When indium aluminum oxide (InAlO<sub>3</sub>) [R3c] ((11-20) in-plane biaxial strain of +4.5%) is calculated with GGA-PBEsol, the volume per atom is 10.9 A^3/atom.

When titanium iridium oxide (TiIrO<sub>4</sub>) [I-4m2] (under uniaxial strain of -1% in the [110] direction) is calculated with CHGNet 0.3.0 (machine-learned potential), the volume per atom is 12.0 A^3/atom.

When intermetallic CoCuAl<sub>2</sub> [P4/mmm] (under uniaxial strain of +3% in the [001] direction) is calculated with GGA-PBE, the volume per atom is 12.6 A^3/atom.

When intermetallic Fe<sub>3</sub>Co<sub>4</sub>Pt [Cmmm] (under uniaxial strain of +1.2% in the [001] direction) is calculated with EAM (force field) (remark: doubtful: it relaxed to a cell whose proportions differ from the given one's by over 8%), the volume per atom is 11.4 A^3/atom.

When CaInAs [P63/mmc] is calculated with MACE-MPA-0 (machine-learned potential), the volume per atom is 25.9 A^3/atom.

We ran vdW-DF-cx on SiWO<sub>5</sub> [I4mm] and found that its volume per atom is 15.0 A^3/atom.

We ran GGA-PBEsol on yttrium tantalate [I-4m2] ((001) in-plane biaxial strain of +2.4%) and found that its volume per atom is 14.9 A^3/atom. Measurements on unstrained YTaO4 (P2/c) find a volume of 12.21 Å³/atom (diffraction).

When Mg<sub>2</sub>Zn<sub>3</sub>S<sub>4</sub>Se [R3m] is calculated with GGA-PBEsol, the volume per atom is 21.1 A^3/atom.

When PtPdSi [F-43m] is calculated with SevenNet-l3i5 (machine-learned potential), the volume per atom is 15.7 A^3/atom.

When TaNbN2 [Pmmn] (at 5 GPa) is calculated with GGA-PBE, the volume per atom is 10.6 A^3/atom.

We ran GGA-PBE on rutile NiF2 [P42/mnm] (remark: not the ground state) and found that its volume per atom is 11.5 A^3/atom. When it is measured, the volume is 11.11 Å³/atom (diffraction).

We ran GGA-PBEsol on calcium titanium tin oxide (CaTi<sub>2</sub>SnO<sub>6</sub>) [Fm-3m] and found that its volume per atom is 11.6 A^3/atom.

When epsilon-cobalt monosilicide (under uniaxial strain of -3% in the [110] direction) is calculated with GGA-PBEsol, the volume per atom is 10.4 A^3/atom.

When intermetallic NiAuSn<sub>8</sub> [C222] ((001) in-plane biaxial strain of -1%) is calculated with SevenNet-l3i5 (machine-learned potential), the volume per atom is 24.6 A^3/atom.

We ran r²SCAN on cubic dicalcium silicide and found that its volume per atom is 30.7 A^3/atom.

We ran PBE+D3(BJ) on WReS3Se [P3m1] and found that its volume per atom is 17.9 A^3/atom.